Simulation summary

Task: estimate the OFR2 result for epsilon-Ag3Sn (Pmmn) (under +4.5% shear between [010] and [001]).
Answer: electronic density of states near the Fermi level (within about 0.2 eV) 0.281 states/eV per atom

Task: estimate the HSE06 hybrid DFT result for monoclinic iron(II) diphosphate (C2/m) (under uniaxial strain of +1% in the [010] direction, other dimensions fixed).
Answer: net magnetization 0.7 μ_B/atom

Task: estimate the HSE06 hybrid DFT result for Cu2Cr3SbSe8 (R-3m) (spins parallel).
Answer: maximum local spin moment 3.054 Bohr magnetons

Q: What does HSE06 hybrid DFT give for tetragonal Ti4Ru2NiAl9 (P4mm)?
A: The volume per atom is 15 Å^3/atom.

Q: What does DFT-LDA give for orthorhombic strontium metaplumbate (Imma) (remark: doubtful: it includes the strain energy of another functional's geometry)?
A: The E_f is -2.1 eV atom⁻¹.
When SrPbO3 (Pnma) is measured, the formation enthalpy is -949.4 kJ/mol (powder, 298.15 K, isoperibol solution calorimetry in 6M HCl).

Task: estimate the HSE12 result for a 2D slab of NbSe2Cl2 (in-plane uniaxial ε = +1%, ⊥ shortest lattice translation).
Answer: calculated E_gap 2.4 eV

Q: What does r2SCAN+rVV10 give for SnSe (P21/m)?
A: The calculated E_gap is 0.5 eV.
Experimentally, SnSe (phase not stated) has a band gap of 0.9 eV (indirect, bulk).

Q: What does r2SCAN meta-GGA give for rhombohedral KBiZr2O6 (R3)?
A: The median photon energy hν for optical transitions is 7.047 eV.